When type-I clathrate K₄Si₂₃ is calculated with HSE06+D3, the volume is 19.4 Å³ per atom. Experiment gives K4Si23 (Pm-3n) a volume of 20.24 Å³/atom (diffraction).